Computed values

compound, symmetry, theory, mean atomic volume [Å³/atom], measured
LaFeRuO6, P21/m, r2SCAN+U, 13, -
CuFeO(OH)2F, Cc, r2SCAN+rVV10, 8, -
Y3Cu2Zn2P5, R-3m, r2SCAN, 19, -
lithium praseodymium tungstate, P-1, HSE06, 13, volume = 12.93 Å³/atom (diffraction)
CsFeO2, P41212, PBE, 19, -
MnSn2O6, P42/mnm, r2SCAN, 11, -
AgNiCl3, R3c, r2SCAN+U, 20, -
Ba3PbS, R-3c, PBE, 43, -
YCo4B4, P42/n, r2SCAN, 10, -
K2SrSnI6, R3, r2SCAN, 48, -
NiCoO(PO4), C2/c, r2SCAN+rVV10, 10, -
CrMnB2, Pmc21, PBE, 8, -
NOCl2, P21, PBE+D3, 23, -
BaInAlSe4, I222, r2SCAN+rVV10, 30, -
K2Ba4S5, P-3m1, r2SCAN+rVV10, 32, -
Hg2AuSe2F, C2/m, r2SCAN+D4, 25, -
TaBe2C2, I4/mmm, r2SCAN, 8, -
RbBi3O4F2, Amm2, r2SCAN, 19, -
SrGe4N6, Cm, r2SCAN, 14, -
SrGaSn, P63/mmc, PBE, 29, volume = 27.91 Å³/atom (diffraction)
Cs2KNbSn5, Cmcm, r2SCAN, 40, -
sodium aurate, C2/m, r2SCANh, 13, -
AgBa2InTe4, I-42m, r2SCAN, 34, -
CaCu3Rh4O12, Im-3, r2SCAN, 10, -